Computed values

r²SCAN run on Pd3IrPt2Ge3 (Pm), (010) in-plane biaxial strain of -1.5% finished: lattice constant a = 6.259 Å, cell parameter along the b axis = 3.828 Å, lattice constant c = 6.263 Å, calculated density = 13.56 g/cm³, mean nearest-neighbor separation = 2.471 Å, shortest Pd–neighbor distance in the first coordination shell = 2.408 Å
PBEsol run on In3AlSbAs3 (Pmm2), in the In3AlSbP3 lattice finished: calculated lowest direct bandgap = 0.198 eV
PBE+D3(BJ) run on Hf2TiS3Se3 (P3m1), (0001) in-plane biaxial strain of +2.4% finished: lattice constant a = 3.678 Å, lattice constant c = 17.33 Å, calculated density = 6.038 g/cm³, mean nearest-neighbor separation = 2.558 Å, shortest Ti–neighbor distance in the first coordination shell = 2.452 Å, maximum first-shell bond length around titanium = 2.617 Å
PBEsol run on Ge5Si3 (P3m1), +2.4% [1-100] uniaxial strain finished: avg. transverse strain ε_T = -0.451 %
r²SCAN run on CsOs2O6 (Fd-3m), +1.5% biaxial strain in the (001) plane finished: average volume per atom = 15.0 Å3/atom
LDA run on Ti4CN3 (Pmmm), -3% biaxial (010) strain at constant perpendicular cell length finished: calculated bandgap energy = 0.00 eV
PBEsol run on MgCdZn2S4 (P3m1) finished: m_h* (harmonic average over directions) = 0.510 m_e, G_Hill = 23.47 GPa, VRH-averaged elastic modulus E = 63.03 GPa, elastic stiffness coefficient c11 = 98.30 GPa, elastic stiffness coefficient c12 = 52.10 GPa
PBEsol run on TiO2 (P4_2/nmc), pressurized to 8 GPa finished: ΔV/V_0 = -4.385 %
PBE0@PBE run on KLaHf2O6 (Amm2), at 2 GPa finished: calculated lowest direct bandgap = 6.370 eV
PBEsol run on WMoO6 (Pmm2) finished: formation enthalpy = -2.10 eV/atom
PBEsol run on La2FeAlO6 (R-3), -3% uniaxial strain along [0001] finished: calculated bandgap energy = 0.00 eV
WC run on Fe3Co4Ni2Si3 (P-3m1) (remark: doubtful: the average over energy may be far from the value at the Fermi level itself, and can even change the other way) finished: density of states within about 0.4 eV of the Fermi energy = 0.917 states/eV per atom
r²SCAN run on GaAl3N4 (Pm), +2% biaxial strain in the (010) plane finished: static k value = 8.9
optB88-vdW run on α-Al2O3 (R-3c), (0001) in-plane biaxial strain of -2.4% finished: average volume per atom = 8.5 Å3/atom [expt.: unstrained Al2O3 (R-3c): volume 8.47 Å³/atom (diffraction)]
PBEsol run on Sb2WO6 (Aea2), (010) in-plane biaxial strain of +1% finished: lattice constant a = 5.367 Å, cell parameter along the b axis = 16.63 Å, lattice constant c = 5.474 Å, calculated density = 7.116 g/cm³, mean nearest-neighbor separation = 1.937 Å, shortest Sb–neighbor distance in the first coordination shell = 2.048 Å [expt.: unstrained Sb2WO6 (tungstibite, P21212): density 6.9 g/cm³ (single crystal)]
GFN1-xTB (tight binding) run on 8H-SiC, +0.8% [1-100] uniaxial strain (remark: doubtful) finished: average electron effective mass = 0.53 m_e [expt.: unstrained SiC (phase not stated): electron mass 0.6 m_e (mean value)]